Q: What does EAM (force field) give for L12 Fe3Pt (space group Pm-3m)?
A: The mean atomic volume is 12 Å³/atom.
As measured, it has a volume of 12.97 Å³/atom (diffraction).